Computed values

Heusler Ni2TiGa / MS2 / lattice constant a 5.820 Å [experiment: a = 5.88 Å (diffraction)]
zabuyelite (Li2CO3) (space group C2/c) / SCAN / lattice constant a 8.310 Å / lattice constant b 4.963 Å / lattice constant c 6.101 Å / cell angle β 114.42 degrees [experiment: a = 8.361, b = 4.977, c = 6.196 Å (298 K, neutron powder diffraction, on the paper's own axes)]
celestine (SrSO4) (space group Pnma) / optB88-vdW / lattice constant a 8.371 Å / lattice constant b 5.368 Å / lattice constant c 6.894 Å [experiment: a = 8.36, b = 5.352, c = 6.858 Å (diffraction, on the paper's own axes)]
antiferroelectric orthorhombic NaNbO3 (space group Pbcm) / rev-vdW-DF2 / lattice constant a 5.511 Å / lattice constant b 5.565 Å / lattice constant c 15.607 Å [experiment: a = 3.915 Å (perovskite, on the paper's own axes)]
cubic KI (space group Fm-3m) / HSE / lattice constant a 7.147 Å [experiment: a = 7.05 Å (298 K)]
orthorhombic Cs2Ba3(P2O7)2 (space group P2_12_12_1) / PBE+D3 / lattice constant a 9.011 Å / lattice constant b 9.670 Å / lattice constant c 18.809 Å [experiment: a = 9.017, b = 9.606, c = 18.689 Å (296 K, diffraction, on the paper's own axes)]
B20 PtAl (space group P2_13) / r²SCAN0 / lattice constant a 4.850 Å [experiment: a = 4.863 Å (FeSi type, powder XRD with LaB6 standard)]
hematite (Fe2O3) / HSEsol / lattice constant a 4.988 Å / lattice constant c 13.626 Å [experiment: a = 5.035, c = 13.72 Å (corundum)]